DFT results

Boltzmann equation in r2SCAN run on RbNb(PO4)2 in C2/c, temperature: 300 finished: mean lattice thermal conductivity in r2SCAN at 300 K = 1 W/(m K), lattice thermal conductivity in its worst direction at 300 K by the Boltzmann equation in r2SCAN = 0.45 W/(m K), ratio of the best direction's lattice thermal conductivity to the worst's at 300 K by the Boltzmann equation in r2SCAN = 3.09, mean width of the phonons, as a share of their frequency, at 300 K by the Boltzmann equation in r2SCAN = 6.8 %, share of the lattice thermal conductivity that is tunnelling between modes at 300 K by the Boltzmann equation in r2SCAN = 38 %
the Wannier-Mott model (on r2SCAN's masses and permittivity) run on ThSnI6 in P-31c finished: radius of the exciton by the Wannier-Mott model = 9.0 Å, binding energy of the exciton by the Wannier-Mott model = 0.142 eV
r2SCAN+rVV10 run on Tl3TaSe4 (thallium tantalum selenide) in I-43m finished: change of the mean refractive index with pressure = 65.16 10⁻³ per GPa, largest acousto-optic figure of merit for longitudinal sound = 235.7 10⁻¹⁵ s³/kg, largest Brillouin figure n⁷p²/ρv = 1744.8 10⁻⁹ m² s/kg
r2SCAN, for the best-conducting or the mean polarisation run on LuNi2Ge2 in I4/mmm finished: energy of the lowest plasmon for the best-conducting or the mean polarisation = 17.43 eV
DFT (r2SCAN) run on Ce2N2S in P-3m1, temperature: 300 finished: share of the heat-carrying phonons' scattering that is by four-phonon collisions at 300 K by the Boltzmann equation in r2SCAN = 4 %, free path beyond which half of the heat is carried at 300 K by the Boltzmann equation in r2SCAN = 68.2 nm
DFT-PBE run on In6Te5Se4 in P31m finished: mean electron mass = 0.12 electron masses
DFT (r2SCAN) run on Cs2TlScCl6 in Fm-3m finished: electron mass in the lightest direction = 7.721 mₑ, electron mass in the heaviest direction = 7.721 mₑ, density-of-states mass of the electrons = 11.284 mₑ, electrons' distance to the next band at their edge = 0.11 eV, hole mass in the lightest direction = 0.837 mₑ, hole mass in the heaviest direction = 0.837 mₑ
r2SCAN, from the Fermi surface run on ScTcB2 in Pnma finished: mean plasma frequency = 1.09 eV
r2SCAN+rVV10 run on Tl4HgI2Cl4 in P4/mnc finished: energy of formation = -0.94 eV per atom
r2SCAN+rVV10 run on orthorhombic silicon diselenide in Ibam finished: energy of formation = -0.49 eV per atom [lab value: formation enthalpy -180 kJ/mol (298 K, thermochemical tables)]
r2SCAN+rVV10 run on BaGa2Te4 in I-4 finished: energy of formation = -0.87 eV per atom
r2SCAN+rVV10 run on KAu2Bi in Cmcm finished: volume = 29.6 Å³ per atom